Within DFT-HSE06, CoPt3O6 (No. 65) (at 8 gigapascals) (remark: not the ground state) is found to have a largest spin moment on one atom of 2.730 μB. Zr2CuZn (P4/mmm) was studied in HSE12s, where its volume equals 18 Å³/atom. Within DFT-PBEsol, CoPd7 (No. 225) (remark: doubtful) is found to have a density of states within about 0.2 eV of the Fermi level of 1.698 states/eV per atom. ZnMoF6 (No. 148) was studied in PBEsol+SOC, where its magnetic moment equals 0.2 μB/atom. Within DFT-PBEsol, SrPd4In (No. 216) (remark: without LO-TO splitting) is found to have a highest zone-center phonon of 262 cm-1. As4O2Se3S (P1) was studied in r²SCAN+D3(BJ), where its formation energy equals -0.5 eV/atom. MgK2ZnH6 (No. 225) was studied in DFT-PBEsol (remark: doubtful: the gap is so narrow that the bands may be inverted), where its hole mass (harmonic mean over directions) equals 0.442 m_e. Sc2BiS4 (No. 12) was studied in r²SCAN+SOC, where its formation energy equals -1.6 eV/atom. Within DFT-HSE06, In7P2As3Sb2 (No. 160) is found to have a formation energy of -0.3 eV/atom. Within DFT-r2SCAN, ZrTa2MoSi2 (No. 8) is found to have a resistivity at 300 K of 51 μΩ cm. TiGeSi2O8 (No. 71) (-1.6% biaxial strain parallel to (001)) was studied in optB88-vdW, where its volume equals 9 Å³/atom. Within DFT-r2SCAN, ZrAuAl (No. 186) (at the lattice parameters of ZrAuGa) (remark: doubtful) is found to have a resistivity at 300 K of 49 μΩ cm. Within DFT-r2SCAN, BaGeAs2O8 (C2/m) is found to have a static dielectric constant of 10. double perovskite Sr2AlNbO6 (+2% biaxial strain parallel to (001)) was studied in DFT-HSE06, where its volume equals 12 Å³/atom. Within HISS+SOC, KInS (No. 11) (+1% biaxial strain parallel to (001)) is found to have a calculated band gap of 1.6 eV. NaGaIn2Br6 (No. 148) was studied in DFT-PBEsol, where its bulk modulus equals 15 GPa. Ru4NiRh3P4 (No. 215) was studied in HSEsol, where its longitudinal speed of sound in a polycrystal equals 6.290 km/s, its transverse speed of sound in a polycrystal equals 2.695 km/s and its elastic Debye temperature equals 383.8 K. BaSrCdAs2 (No. 36) (-2% biaxial strain parallel to (001)) was studied in optB86b-vdW, where its calculated band gap equals 0.5 eV. Cd6MgSe3Te4 (No. 160) was studied in DFT-HSE06, where its calculated smallest direct gap equals 1.090 eV. ZnPbO3 (No. 148) was studied in optB88-vdW, where its calculated band gap equals 0.0 eV. BaPbO3 (No. 160) was studied in PBEsol+SOC, where its density of states within about 0.2 eV of the Fermi level equals 0.356 states/eV per atom. Ru5GeSi4 (No. 123) was studied in DFT-r2SCAN, where its formation energy equals -0.6 eV/atom. VNi (No. 129) was studied in DFT-HSE06, where its calculated band gap equals 0.0 eV. Within HSEsol, HfVI6 (No. 12) (+0.75% biaxial strain parallel to (0001)) is found to have a largest spin moment on one atom of 2.699 μB. Within Stillinger-Weber (force field), Cd4Zn2Se2Te3S (No. 1) (+2% biaxial strain parallel to (100)) is found to have a volume of 29 Å³/atom. HfPt2Si2 (No. 139) (at the lattice parameters of HfNi2Si2) was studied in DFT-PBEsol, where its density of states within about 0.2 eV of the Fermi level equals 0.475 states/eV per atom. Within DFT-PBEsol, Mg2Sc6BO (No. 225) is found to have a longitudinal speed of sound in a polycrystal of 6.511 km/s, a transverse speed of sound in a polycrystal of 3.433 km/s and an elastic Debye temperature of 426.7 K. AgZn2InSe4 (I-42m) (on the lattice of AgZn2InS4) was studied in AM05, where its calculated smallest direct gap equals 0.852 eV. TiSi3Ge4 (No. 6) was studied in DFT (LDA) (remark: doubtful: it includes the strain energy of another functional's geometry), where its formation energy equals 0.1 eV/atom. WMoIrPt (No. 47) was studied in optPBE-vdW, where its lowest optical phonon at the zone centre (negative if imaginary) equals 81.83 cm⁻¹. Ca2ZrSnN4 (No. 10) was studied in DFT-r2SCAN, where its hole mass (harmonic mean over directions) equals 0.430 m_e. Within rVV10, PbSe (I4/mmm) is found to have a volume of 30 Å³/atom. In the lab, PbSe (Fm-3m) shows a volume of 28.71 Å³/atom (diffraction).